| compound | space group | system | theory | remark | result | experiment |
|---|---|---|---|---|---|---|
| ordered In0.5Ga0.5N | #156 | - | PBE | - | mean atomic volume 13.9 Å3/atom | - |
| PbSiGe2 | P3m1 | on the lattice of SnSiGe2 | PBE | - | mean nearest-neighbour (NN) spacing 2.481 angstrom; average nearest-neighbor distance at the 4-coordinate Pb site 2.658 angstrom | - |
| NbTa2N3 | #174 | under biaxial strain of -1% in the (10-10) plane | PBEsol | - | elastic strain energy 4.650 meV/atom; half-trace of the in-plane stress tensor (compression negative) -6.508 GPa | - |
| Fe3Ge | #221 | - | PBEsol | - | mean atomic volume 11.5 Å3/atom | Fe3Ge (P63/mmc): volume = 12.21 Å³/atom (diffraction) |
| ordered Ta0.5Nb0.5Bi | #8 | - | PBEsol | doubtful | Hill-averaged shear modulus G_H 52.38 GPa; Young's modulus (Voigt–Reuss–Hill average) 137.9 GPa; Poisson's ratio (Hill) 0.316; longitudinal acoustic velocity (polycrystalline average) 3.894 km/s; polycrystalline transverse sound velocity 2.019 km/s; θ_D from the mean sound velocity 238.8 K | - |
| VHfSe4 | #166 | - | PBEsol | - | calculated electronic band gap 0.00 eV | - |
| FeZrC4 | #139 | - | PBE | - | a-axis lattice constant 7.117 angstrom; lattice parameter c 8.497 angstrom | - |
| Pb4SSeTe2 | #10 | - | PBE | - | mean atomic volume 31.8 Å3/atom | - |